DFT results

copper(I) sulfide [P6_3/mmc, no. 194] by HSE06+D3 -> atomic volume 14.2 Å3/atom; vs experiment: Cu2S (P43212): volume 15.02 Å³/atom (diffraction)
KNaTaWO6 [R3m] by DFT-PBEsol -> E_form -2.45 eV per atom